DFT (LDA) run on TiCoGe (space group No. 189) finished: net moment = 0.00 μB per atom
DFT (PBEsol) run on LaCrAsS (space group No. 129) finished: net moment = 0.00 μB per atom
PW91 run on MgFe3Se4 (space group No. 115), spin-polarized, FM finished: net moment = 0.47 μB per atom
DFT (LDA) run on corundum-type V2O3 finished: net moment = 0.42 μB per atom
DFT (PBE) run on TlFeO3 (space group R-3c), spins alternating (0001) planes finished: net moment = 0.00 μB per atom
PBE+U run on Na2VGeO5 (space group No. 129) finished: net moment = 0.11 μB per atom
DFT (PBEsol) run on FeInO2Cl2, sheet finished: net moment = 0.79 μB per atom
DFT (PBEsol) run on FeNiP (space group Pm), -1% biaxial strain in the (010) plane finished: net moment = 0.37 μB per atom
DFT (PBE) run on Mn2PBr (space group No. 166), fixed Mn2PCl cell finished: net moment = 0.00 μB per atom
DFT (r2SCAN) run on SrV2P4O14 (space group No. 2) finished: net moment = 0.19 μB per atom
DFT (r2SCAN) run on NiV2O6 (space group No. 2), +2% strain applied along the [001] axis finished: net moment = 0.22 μB per atom
DFT (PBEsol) run on MnPdF4 (space group No. 65), ↑↓↑↓ spin stacking of (001) planes finished: net moment = 0.00 μB per atom
DFT (PBEsol) run on Fe13Sn3 (space group No. 221), under an applied pressure of 10 GPa finished: net moment = 1.68 μB per atom
PBE+D3(BJ) run on VSnSe4 (space group P-3m1) finished: net moment = 0.18 μB per atom
AM05 run on Mn6Zn2BN (space group P4/mmm) finished: net moment = 1.40 μB per atom
DFT (PBE) run on B2 FeRh (space group Pm-3m) finished: net moment = 2.11 μB per atom [expt.: saturation moment per atom = 1.85 μB (CsCl-type, polycrystal, 52.0 at.% Rh; high-temperature ferromagnetic phase, extrapolated to 0 K, magnetization)]
DFT (PBEsol) run on LaFeO3 (space group No. 167), starting from the R-3c structure finished: net moment = 0.61 μB per atom [expt.: LaFeO3 (orthorhombic perovskite, Pnma): saturation moment per atom = 0.0088 μB (single crystal, in a saturating field, weak ferromagnetic moment of canted antiferromagnet)]
revTPSS run on CsMnI3 (space group No. 194), (0001) plane strained biaxially by +3% finished: net moment = 0.00 μB per atom
WC run on MoFeB2 (space group No. 26), fixed CrFeB2 cell finished: net moment = 0.28 μB per atom
DFT (r2SCAN) run on Mn4InO8 (space group P63mc) finished: net moment = 1.15 μB per atom
DFT (LDA) run on MoFe2Al (space group No. 139), (001) plane strained biaxially by +2.25% finished: net moment = 0.00 μB per atom
DFT (PBE) run on Cu2ZnSnO4 (space group No. 164), biaxially strained by -2.4% in the (0001) plane, cell otherwise fixed (remark: doubtful: the smearing may have much effect on the result) finished: net moment = 0.00 μB per atom
DFT (LDA) run on YFe6Ga6 (space group No. 71) finished: net moment = 0.72 μB per atom [expt.: YFe6Ga6 (alloy, I4/mmm): saturation moment per atom = 0.6615 μB (magnetization)]
PBE+U run on LiCdNiF6 (space group P-31c) finished: net moment = 0.00 μB per atom
DFT (PBE) run on thiospinel FeIn2S4, ↑↓↑↓ spin stacking of (001) planes finished: net moment = 0.00 μB per atom
rev-vdW-DF2 run on Co5CuSn2 (space group No. 25) finished: net moment = 0.59 μB per atom
DFT (PBEsol) run on MnCo4Ni3 (space group P-4m2), +1% uniaxial strain along [001] finished: net moment = 1.41 μB per atom
DFT (PBE) run on WMn3Zn4 (space group P4/mmm) finished: net moment = 1.15 μB per atom
PBE+D3(BJ) run on FeSe2 (space group No. 164) (remark: not the ground state) finished: net moment = 0.48 μB per atom
DFT (PBE) run on Mn3Fe3GaGe (space group No. 99), (001) plane strained biaxially by +1.5% finished: net moment = 1.50 μB per atom
DFT (PBE) run on NaNdS2 (space group No. 166) finished: net moment = 0.75 μB per atom
DFT (LDA) run on Co2Ni2Cu (space group No. 160), (0001) plane strained biaxially by -0.75% finished: net moment = 0.84 μB per atom